{"formula": "ordered Sn0.375Si0.125Ge0.5", "sg": "P3m1", "case": "biaxially strained by -1.5% in the (11-20) plane, cell otherwise fixed", "xc": "GFN1-xTB (tight binding)", "remark": "without LO-TO splitting", "maximum zone-center phonon frequency (no LO-TO splitting) [cm⁻¹]": 308}
{"formula": "Fe2MnSi", "sg": "Fm-3m", "case": "+2% [111] uniaxial strain", "xc": "r2SCAN meta-GGA", "electronic density of states near the Fermi level (within about 0.2 eV) [states/eV per atom]": 0.912, "⟨vF⟩ [10⁵ m/s]": 1.538, "degree of spin polarisation around EF [%]": 99.25, "largest atomic spin magnetic moment [μB]": 2.868}
{"formula": "PtHfSe4", "sg": "C2/m", "case": "biaxially strained by -1.5% in the (100) plane", "xc": "rev-vdW-DF2", "volume per atom [Å3/atom]": 23.1}
{"formula": "zincblende zinc(II) selenide", "xc": "CHGNet 0.3.0 (machine-learned potential)", "volume per atom [Å3/atom]": 23.7, "measured": "volume 22.55 Å³/atom (diffraction)"}
{"formula": "ordered Sn0.125Ge0.25Si0.625", "sg": "P3m1", "xc": "revTPSS", "volume per atom [Å3/atom]": 21.8}
{"formula": "Zr2CaBaO6", "sg": "Fm-3m", "xc": "rSCAN", "remark": "doubtful", "hole effective mass (harmonic mean over directions) [m₀]": 1.287}
{"formula": "HfFe2BaO6", "sg": "R3", "xc": "DFT (PBE)", "volume per atom [Å3/atom]": 12.7}
{"formula": "ordered In0.25Ga0.75N", "sg": "Pm", "case": "uniaxially strained by +2% along [010], zero transverse strain", "xc": "DFT (PBE)", "lowest zone-center optical phonon frequency (negative if imaginary) [cm⁻¹]": 105.1}